Computed values

We ran r2SCAN meta-GGA on TaHfB2 [Amm2, orthorhombic] and found that its formation energy is -0.83 eV per atom.
We ran rSCAN on LiAgO [F-43m] and found that its formation energy is -0.71 eV per atom.
We ran r2SCAN meta-GGA on InSrNaF6 [P312, trigonal] (at 2.5 GPa) (remark: without LO-TO splitting) and found that its highest zone-center phonon frequency is 515 cm⁻¹.
When Cu2SiO4 [I-42d, tetragonal] (+1.6% biaxial strain in the (001) plane) is calculated with r2SCAN meta-GGA, the net magnetic moment is 0.29 μB per atom.
When TiSSe [P-3m1] is calculated with DFT-LDA, the formation energy is -1.32 eV per atom.
We ran HSE06 hybrid DFT on ScCu4Cd [F-43m] (+2.4% biaxial strain in the (110) plane) and found that its density of states within about 0.2 eV of the Fermi level is 0.381 states/eV per atom, its energy relative to the unstrained cell is 10.18 meV/atom and its mean in-plane stress, positive in tension is 4.483 GPa.
We ran PET-OMAD-S (machine-learned potential) on MgSr2H6 [P-3m1, trigonal] and found that its formation energy is -0.50 eV per atom.
We ran HSE06 hybrid DFT on strontium nitride hydride (Sr2NH) [P-3m1, trigonal] (on the lattice of Ba2NH) and found that its calculated smallest direct gap is 2.660 eV.
We ran WC on PbRu2Cr [R-3m, rhombohedral] and found that its net magnetic moment is 0.00 μB per atom.
When anatase TiO2 [I41/amd] (+1.5% uniaxial strain along [110]) is calculated with GGA-PBEsol (remark: without LO-TO splitting), the highest zone-center phonon frequency is 614 cm⁻¹. In experiments on unstrained TiO2 (anatase, I41/amd), the highest zone-centre phonon is 639 cm⁻¹ (powder, Raman).
When ordered In2Se1.5S1.5 [Cm, monoclinic] is calculated with optPBE-vdW (remark: doubtful), the hole mass (harmonic mean over directions) is 1.023 m_e.
We ran PBEsol0 on CdZn3Be2Se2Te4 [C2, monoclinic] and found that its calculated band gap is 2.65 eV.